ordered MnAs₀.₅Sb₀.₅(11-20) surface [P-6m2], d_slab = 7.5 Å | HSE06 | calculated bandgap energy: 0.00 eV
ordered Zr₀.₇₅Ti₀.₂₅Pd₃ [P-3m1] | SevenNet-l3i5 (machine-learned potential) | shear modulus (VRH average): 49.29 GPa | isotropic Young's modulus in the Voigt–Reuss–Hill (VRH) scheme: 134.7 GPa | highest Γ-point phonon frequency of the simulation cell: 218.5 cm-1 | E_mix (ref. TiPd₃ and ZrPd₃, both P63/mmc): 8.259 meV/atom | Voigt-Reuss-Hill Poisson ratio ν_VRH: 0.366 | polycrystalline longitudinal sound velocity: 4.773 km s⁻¹
BaAg₂SiSTe₃ [P1], Bi replacing Te (site 3 of 3), with 16.7% bismuth | r2SCAN | net μ_spin per cell: 0.926 μ_B | maximum spin magnetic moment on a single atom: 0.227 μ_B
Cs2Mo3As3 [P-6m2] | HSE12s | N(E) within ~0.4 eV of EF: 0.369 states/eV per atom
Fe₂CoNi₉ [P4/mmm], Al replacing Co, 1 out of 4 | PBEsol | substitution energy: -1.85 eV
TaNbI6Br2 [C2] | r2SCAN+D3(BJ) | ΔHf: -0.93 eV per atom
Zr₂TaSe₆, neutral Ta-on-Zr antisite in a sheet, supercell of 36 atoms | r2SCAN | height difference Δz between the highest and lowest atoms: 3.205 Å | average nearest-neighbor outward relaxation at the defect site: -0.063 Å | largest displacement magnitude among host-lattice atoms: 0.096 Å
MgPb₂Sn₂Se₅(100) surface [Imm2], d_slab = 8.3 Å | HSEsol (remark: doubtful: it includes the strain energy of another functional's geometry) | γ_surf: 0.36 J m-2
ZrNbMoIr [F-43m] | HSE06 | ΔHf: -0.56 eV per atom
tetradymite-type Sb₂SeTe₂, Lu replacing Sb, 1 out of 14 | r2SCAN+rVV10 (remark: doubtful: it includes the strain energy of another functional's geometry) | substitution energy: -3.90 eV
Zr₄CoAg(110) surface [P4/mmm], d_slab = 9.0 Å | HSE12s (remark: doubtful: the cells may be in different spin or electronic states, so their differences needn't come from the stated change) | total magnetic moment per atom: 0.20 μ_B/atom
ordered Sn₀.₂₅Ge₀.₇₅Te [R3m], neutral Ge-on-Sn antisite, 32-atom supercell, elemental reference states | r2SCAN+rVV10+SOC (remark: doubtful: it includes the strain energy of another functional's geometry) | defect formation energy: 0.40 eV
Co₂PtCu₂(110) surface [Immm], d_slab = 4.2 Å | HSE06 (remark: doubtful: the cells may be in different spin or electronic states, so their differences needn't come from the stated change) | N(E) within ~0.2 eV of EF: 0.221 states/eV per atom | spin polarization P close to the Fermi level: 21.59 % | maximum spin magnetic moment on a single atom: 2.260 μ_B
ordered Mg₀.₅Zn₀.₅Hf₂(101) surface [P4/mmm], d_slab = 12.2 Å | r2SCAN+rVV10 | N(E) within ~0.2 eV of EF: 0.757 states/eV per atom
rhombohedral Bi₂Te₃ [R-3m] | rev-vdW-DF2 | cell volume per atom: 34.8 Å3/atom [experimental value: volume 33.87 Å³/atom (diffraction)]
Co₅Cu₂ [P3m1] | PBEsol | N(E) within ~0.4 eV of EF: 0.869 states/eV per atom | spin polarization P close to the Fermi level: -49.41 % | maximum spin magnetic moment on a single atom: 1.645 μ_B
ScHfPd6 [P63/mmc], neutral Hf vacancy, 32-atom cell, from the pure elements | r2SCAN | defect formation energy: 5.31 eV
Sr₂MnO₃F(100) surface [P4/nmm], d_slab = 3.8 Å | r2SCAN (remark: not the ground state) | EA: 3.39 eV
Hf₂ZrS₂Se₄, neutral S-on-Se antisite (next to 2 Hf and 1 Zr) in a sheet, 27-atom supercell, elemental reference states | r2SCAN+SOC (remark: doubtful: it includes the strain energy of another functional's geometry) | defect formation energy: -0.38 eV
NaIO₃ [Pnma] | HSE06 | calculated Eg^dir: 5.498 eV
WMoSeTe₃ [Pmn2₁], nanosheet, 2-layer stack | rVV10 (remark: doubtful) | EA: 4.33 eV
YAuO₂(10-10) surface [P6₃/mmc], d_slab = 6.1 Å | MACE-MPA-0+D3(BJ) (machine-learned potential) | γ_surf: 1.01 J m-2
In₃Ga₃Al₂As₈ [R3m], neutral Al-on-In antisite (site 1 of 3), 64-atom supercell, elemental reference states | PBEsol | defect formation energy: -0.60 eV
Hf2TiV2S10 [P-3m1], Fe substituting for V, 1 in 6 | HSE06 (remark: doubtful: the cells may differ in a second way, such as a distortion that only some of them made, so their differences needn't come from the stated change) | N(E) within ~0.4 eV of EF: 0.098 states/eV per atom | spin polarization P close to the Fermi level: 82.28 %